DFT results

compound, symmetry, functional, volume [Å³ per atom], measured
Ta-Ru compound Ta3Ru, P4/mmm, DFT-PBEsol, 16.5, -
EuCu2Si2 (europium copper silicide), I4/mmm, PET-OMat-S (machine-learned potential), 16.7, -
Mg2La4IrRh5Ga8, Fmm2, DFT (r2SCAN), 19.6, -
Zr2Se, Cmcm, DFT (r2SCAN), 21.9, Zr2Se (Pnnm): volume 19.98 Å³/atom (diffraction)
Sr-Pd-Al compound Sr2Pd2Al, Fdd2, PET-OMAD-S (machine-learned potential), 23.7, "volume 24.52 Å³/atom (293 K, diffraction)"
scheelite-type LuVO4, I41/a, PET-OMat-S (machine-learned potential), 11.6, "LuVO4 (I41/amd): volume 12.80 Å³/atom (298 K, diffraction)"
SrYAuSe3 (strontium yttrium gold selenide), P2_1/m, hybrid DFT (HSE06), 26.1, -
AgSbOS, P4/nmm, r2SCAN+D3(BJ), 16.5, -
TlInB2O6, R-3, MACE-MPA-0 (machine-learned potential), 11.4, -
Sc6GeTe3S2, C2, PET-OMat-S (machine-learned potential), 22.3, -
V-Co compound VCo8, I4/mmm, MACE-MPA-0 (machine-learned potential), 11.0, -
Ba2PtPdGa6, R-3m, DFT (r2SCAN), 22.4, -
CdHg4STe4, Imm2, DFT-PBEsol, 32.4, -
Ta-Ni-Al compound TaNi2Al3, P4/mmm, DFT-PBEsol, 13.2, -
CuGa3As2Te2, P-4m2, PET-MAD-S 1.6+D3(BJ) (machine-learned potential), 24.6, -
GaSF, P3m1, rVV10, 19.7, -